Simulation summary

Crystal & Symmetry & Theory & Result & lab value \\
\hline
SnHf3Se7Te & #156 & rev-vdW-DF2 & atomic volume 26.0 Å3/atom & - \\
Cu2USi2 & #139 & PBEsol+SOC & DOS within ~0.4 eV of EF 1.236 states/eV per atom; largest atomic spin magnetic moment 1.690 μ_B; highest atom-resolved orbital moment mL in absolute value 2.199 μ_B & ordered moment = 2 μB (for U, neutron powder diffraction) \\